First-principles data

inverse spinel Fe3O4 was studied in HSEsol, where its lattice constant a equals 8.337 Å. Measurements on it find a = 8.399 Å (powder X-ray diffraction). Within rVV10, C15 YAl2 is found to have a lattice constant a of 7.867 Å. As measured, it has a = 7.86 Å (MgCu2 type (C15)). fluorite-type LuH2 [Fm-3m] was studied in PBE+D3, where its lattice constant a equals 4.964 Å. Measurements on it find a = 5.033 Å (diffraction). alpha-Bi2O3 was studied in vdW-DF3-opt2, where its lattice constant a equals 5.902 Å, its lattice constant b equals 8.112 Å, its lattice constant c equals 7.461 Å and its cell angle β equals 112.39 degrees. Experimentally, it has a = 5.849, b = 8.164, c = 7.504 Å (alpha, monoclinic, 300 K, synchrotron powder XRD, on the paper's own axes). Within MS2, chlorargyrite (AgCl) is found to have a lattice constant a of 5.536 Å. When AgCl (Fm-3m) is measured, a = 5.55 Å. Within BLYP, Na2Zn3(SeO3)4 [C2/c] is found to have a lattice constant a of 12.953 Å, a lattice constant b of 6.873 Å, a lattice constant c of 15.174 Å and a cell angle β of 89.89 degrees. Ca2AlNbO6 [P21/c] was studied in HSE06, where its lattice constant a equals 5.353 Å, its lattice constant b equals 5.417 Å, its lattice constant c equals 9.287 Å and its cell angle β equals 125.09 degrees. When Ca2AlNbO6 (P21/c) is measured, a = 5.378, b = 5.415 Å (X-ray powder diffraction, on the paper's own axes). defect chalcopyrite HgGa2Se4 [I-4] was studied in r²SCAN, where its lattice constant a equals 5.812 Å and its lattice constant c equals 10.838 Å. Measurements on it find a = 5.7 Å. LuNi [Pnma] was studied in optB86b-vdW, where its lattice constant a equals 6.821 Å, its lattice constant b equals 4.050 Å and its lattice constant c equals 5.284 Å. Within HSEsol, rock-salt SrO is found to have a lattice constant a of 5.103 Å. Experimentally, it has a = 5.16 Å (rocksalt, 298 K). RhAs3 [Im-3] was studied in GGA-PBEsol, where its lattice constant a equals 8.455 Å. Experimentally, it has a = 8.451 Å (skutterudite, 298 K). Rh2TiSn [I4/mmm] was studied in OFR2, where its lattice constant a equals 4.097 Å and its lattice constant c equals 7.305 Å. Within PBE+D3, rock-salt YbSe [Fm-3m] is found to have a lattice constant a of 5.755 Å. In experiments on YbSe (Fm-3m), a = 5.933 Å (B1). Within r²SCAN+rVV10, claudetite (As2O3) [P21/c] is found to have a lattice constant a of 4.525 Å, a lattice constant b of 12.846 Å, a lattice constant c of 6.680 Å and a cell angle β of 127.92 degrees. As measured, it has a = 4.546, b = 13.001 Å (X-ray diffraction, on the paper's own axes). Within revTPSS, Zn2SiO4 [R-3] is found to have a lattice constant a of 14.053 Å and a lattice constant c of 9.338 Å. Measurements on it find a = 13.948, c = 9.315 Å (willemite). Within r²SCAN+D3, Na3WO4Cl [P4/nmm] is found to have a lattice constant a of 7.417 Å and a lattice constant c of 5.269 Å. When it is measured, a = 7.518, c = 5.36 Å (293 K, diffraction).